First-principles data

Ge2 Nb1 Si2 Ti1 [F222] | PBEsol | volume: 15 Å³ per atom
C4 Ge1 Si3 [Cm], ordering with Cm symmetry, 38% of pairs unlike | GFN1-xTB (tight binding) | volume: 12 Å³ per atom
Al1 Fe1 Os1 Ti1 [F4̄3m], +2.4% isotropic strain within the (001) plane | LDA | volume: 13 Å³ per atom
C3 Sc4 [I4̄3d] | r2SCAN | volume: 13 Å³ per atom
monoclinic Ba₂BiTaO₆, -0.75% axial strain in the [001] direction | r2SCAN | volume: 16 Å³ per atom
Cd1 O4 Rb2 Ti1 [I4̄] | LDA | volume: 18 Å³ per atom
Bi2 Na1 [Fd3̄m] | MACE-MPA-0 (machine-learned potential) | volume: 34 Å³ per atom
Ta5 Ti3 [P4/mmm] | PET-OMAD-S (machine-learned potential) | volume: 17 Å³ per atom
Ba1 O6 Pt1 Ru1 [P3̄1m] | PBEsol | volume: 15 Å³ per atom
Cr2 Ge2 Th1 [I4/mmm], at 5 GPa | MACE-MPA-0 (machine-learned potential) | volume: 18 Å³ per atom
Se6 Ta1 Ti1 Zr1 [P3m1] | r2SCAN+rVV10 | volume: 23 Å³ per atom
Pd5 Ti2 Zr1 [I4/mmm] | r2SCAN | volume: 16 Å³ per atom
Al1 Co1 Ga1 [P4₂/mmc], +2% axial strain in the [001] direction | MACE-MPA-0 (machine-learned potential) | volume: 15 Å³ per atom
RbNbO₃ (rubidium niobate) [P4mm] | HSE06 | volume: 17 Å³ per atom; vs experiment: RbNbO3 (P-1): volume 17.27 Å³/atom (diffraction)
Sc3Ga2Al2N7 [R3m], +2.4% uniaxial strain along [11-20] | PBEsol | volume: 10 Å³ per atom
F2 I4 Pb1 Rb2 [I4/mmm] | r2SCAN | volume: 38 Å³ per atom